Q: What does r2SCAN give for the KBiS$_2$(10$\bar{1}$0) surface (R$\bar{3}$m, no. 166) (thickness t = 3.6 Å)?
A: The electron affinity is 3.89 eV.

Q: What does PBEsol give for the (100) surface of monoclinic InGaO3 (C2/m) (19.0 Å film)?
A: The electron affinity is 4.97 eV.

Task: estimate the revTPSS result for a two-dimensional crystal of SnS$_2$.
Answer: electron affinity 5.22 eV

Task: estimate the AM05 result for the R8 Si(11$\bar{2}$0) surface (H-passivated thin film, t = 16.5 Å).
Answer: electron affinity 4.02 eV

Task: estimate the PBE result for the (001) surface of karrooite (MgTi2O5) (Cmcm) (10.0 Å film).
Answer: electron affinity 3.83 eV

Task: estimate the PBE result for the tetragonal SrHfO$_3$(100) surface (I4/mcm, no. 140) (thickness t = 8.7 Å).
Answer: electron affinity 2.34 eV

Task: estimate the PW91 result for the tetragonal zircon BiVO$_4$(110) surface (I4$_1$/amd, no. 141) (thickness t = 7.7 Å).
Answer: electron affinity 5.31 eV

Task: estimate the PBE result for the (100) surface of LaSbTe (P4/nmm) (4.4 Å film).
Answer: electron affinity 4.60 eV

Task: estimate the r2SCAN result for the InAlZnO$_4$(11$\bar{2}$0) surface (R3m, no. 160) (thickness t = 4.9 Å).
Answer: electron affinity 4.09 eV

Q: What does optB88-vdW give for the ordered In$_{0.5}$Ga$_{0.5}$As(11$\bar{2}$0) surface (P3m1, no. 156) (thickness t = 8.4 Å)?
A: The electron affinity is 4.07 eV.

Task: estimate the PBE result for a sheet of Pt4SeS7 (remark: doubtful).
Answer: electron affinity 4.70 eV

Task: estimate the rSCAN result for the LiGaS$_2$(10$\bar{1}$0) surface (P$\bar{3}$m1, no. 164) (thickness t = 18.3 Å).
Answer: electron affinity 4.97 eV

Q: What does PBE0@PBE give for the tetragonal KHF$_2$(100) surface (thickness t = 11.2 Å)?
A: The electron affinity is 0.70 eV.

Q: What does PBE+D3 give for the B1 RbCl(001) surface (thickness t = 9.8 Å)?
A: The electron affinity is 1.21 eV.
When RbCl (Fm-3m) is measured, the electron affinity is 0.5 eV (film, photoelectric yield with synchrotron radiation).

Task: estimate the vdW-DF-cx result for the HfSiO$_4$(110) surface (F$\bar{4}$3m, no. 216) (thickness t = 11.6 Å).
Answer: electron affinity 4.39 eV

Q: What does r2SCAN give for the AgAlSSe(010) surface (Cc, no. 9) (thickness t = 8.2 Å)?
A: The electron affinity is 3.74 eV.